DFT results

Crystal; Symmetry; Case; Theory; Remark; Result; measured
BaY2TiO6; C2/m; -; r2SCAN; -; formation energy per atom -3.56 eV atom⁻¹; -
Nb3Pd4C3; P3; -; r2SCAN; the magnetic order is undecided; net spin moment 0.08 μB/atom; -
ScRuMoO6; Cmm2; -; r2SCAN; the magnetic order is undecided; "highest magnetic moment on any atom 1.02 Bohr magnetons; saturation magnetic polarisation Js 0.12 T; abs((N_↑ − N_↓)/(N_↑ + N_↓)) at EF 42 %"; -
ZrReN2; Pnma; (101) face; PBEsol; -; work function φ 3.52 eV; -
BiGaO3; Cmcm; -; r2SCAN; -; formation energy per atom -1.58 eV atom⁻¹; -
BaO; P42/mnm; -; r2SCAN; -; cell volume per atom 27.0 A^3/atom; -
Sc2Au3P4; P-1; -; r²SCAN+rVV10; -; "crystallographic density Dx 7.11 g/cm³; energy above the convex hull of competing phases 93 meV atom⁻¹; cohesive energy 4.50 eV atom⁻¹; electronic density of states at the Fermi level N(EF) 0.09 per eV per atom"; -
Tb4Fe2Ni2C4H; P4_2/mmc; -; r2SCAN; -; "crystallographic density Dx 8.13 g/cm³; energy above the convex hull of competing phases 69 meV atom⁻¹; electronic density of states at the Fermi level N(EF) 0.25 per eV per atom"; -
ordered ZnSe0.5S0.5; P-42c; -; r²SCAN+rVV10; -; "crystallographic density Dx 4.82 g/cm³; energy above the convex hull of competing phases 8 meV atom⁻¹; cohesive energy 3.18 eV atom⁻¹"; -
Bi3InTe6; P2_1/m; -; r²SCAN+rVV10; -; "crystallographic density Dx 7.05 g/cm³; energy above the convex hull of competing phases 4 meV atom⁻¹; cohesive energy 2.83 eV atom⁻¹"; -
BaCuTiTe3; Cmcm; -; PBEsol; -; cell volume per atom 26.8 A^3/atom; -
SrCoN; Cmcm; -; HSE06; -; "calculated minimum direct band gap 1.55 eV; crystallographic density Dx 4.53 g/cm³; energy above the convex hull of competing phases 46 meV atom⁻¹"; -
CsIO3; P2_1/m; -; r²SCANh; -; "calculated minimum direct band gap 4.86 eV; calculated band gap with SOC 4.83 eV; crystallographic density Dx 4.34 g/cm³; energy above the convex hull of competing phases 59 meV atom⁻¹"; "density = 4.83 g/cm³ (monoclinic); CsIO3 (R3m): band gap = 4.2 eV (powder)"
Hf5GaAs3; P6_3/mcm; -; r2SCAN; -; net spin moment 0.00 μB/atom; -
Co2ZrGe; Fm-3m; -; r2SCAN; -; "highest magnetic moment on any atom 1.21 Bohr magnetons; saturation magnetic polarisation Js 0.42 T; abs((N_↑ − N_↓)/(N_↑ + N_↓)) at EF 100 %; magnetic energy difference ΔE = E_other − EFM (lowest-energy other order) 140 meV per magnetic atom"; -
Li2Mg9Ni4HfO16; I4/mmm; -; r2SCAN; -; "crystallographic density Dx 5.02 g/cm³; energy above the convex hull of competing phases 29 meV atom⁻¹; cohesive energy 5.29 eV atom⁻¹"; -
rutile-type ZrO2; P4_2/mnm; -; r²SCAN+rVV10; -; cell volume per atom 12.8 A^3/atom; ZrO2 (P21/c): volume = 11.74 Å³/atom (diffraction)
NdTi5Sb; R3m; -; r2SCAN; 4f moments left out; "highest magnetic moment on any atom 1.24 Bohr magnetons; saturation magnetic polarisation Js 0.00 T; abs((N_↑ − N_↓)/(N_↑ + N_↓)) at EF 0.00 %; magnetic energy difference ΔE = E_other − EFM (lowest-energy other order) -7 meV per magnetic atom"; -
PbBeF6; P-1; -; HSE06; -; calculated band gap 4.53 eV; -
Nb2Cr4C3; P4/nmm; -; r2SCAN; -; "highest magnetic moment on any atom 2.81 Bohr magnetons; saturation magnetic polarisation Js 0.00 T; abs((N_↑ − N_↓)/(N_↑ + N_↓)) at EF 0.00 %"; -
chalcopyrite CuGaSe2; -; -; r2SCAN; -; formation energy per atom -0.57 eV atom⁻¹; formation enthalpy = -316.6 kJ/mol
FeS2; I-42d; -; r²SCAN+rVV10; -; "shear modulus 11 GPa; modulus of elasticity in tension 28 GPa"; FeS2 (pyrite, Pa-3): shear modulus = 125.8 GPa, Young's modulus = 286.8 GPa (298 K, average value)
Fe3Sn; Pmmn; double counting: fixed, bands: r2scan, kelvin: 600; r²SCAN+DMFT at 600 K with a fixed double counting, paramagnetic; -; "DMFT gap in the paramagnetic phase 0.0 eV; largest screened local moment along one axis from paramagnetic DMFT 1.84 Bohr magnetons; max. local √⟨m_z²⟩ (DMFT) 2.36 Bohr magnetons"; -
Li14Cu2Os7Ta9O48; R3; -; r²SCAN+U; -; "highest magnetic moment on any atom 1.29 Bohr magnetons; saturation magnetic polarisation Js 0.00 T; magnetic energy difference ΔE = E_other − EFM (lowest-energy other order) -73 meV per magnetic atom"; -
Ba4Y2Ti4O15; R3; -; r2SCAN; -; calculated minimum direct band gap 2.32 eV; -
WFe7C; I-4m2; -; r2SCAN; -; "highest magnetic moment on any atom 3.10 Bohr magnetons; saturation magnetic polarisation Js 1.79 T; abs((N_↑ − N_↓)/(N_↑ + N_↓)) at EF 41 %; magnetic energy difference ΔE = E_other − EFM (lowest-energy other order) 83 meV per magnetic atom"; -
BaLa3Y2ScHfO12; P1; (001) face; r2SCAN; -; surface energy 1.17 J/m²; -
MgSc2O4; P-1; -; r²SCAN+U; -; formation energy per atom -3.64 eV atom⁻¹; -
LaTiVN4; P2_1/c; -; r2SCAN; -; "crystallographic density Dx 4.90 g/cm³; cohesive energy 6.12 eV atom⁻¹"; -
Mg5SiSb2; I-4m2; -; diffusion Monte Carlo on cohesion (with LDA's fixed nodes); -; DMC atomization energy per atom 2.58 eV atom⁻¹; -
Cs3Bi2CuS5; R3m; -; r²SCANh; -; "calculated minimum direct band gap 0.89 eV; crystallographic density Dx 5.40 g/cm³; energy above the convex hull of competing phases 36 meV atom⁻¹"; -
CuNOF4; Cc; -; r²SCAN+U; -; calculated band gap 1.97 eV; -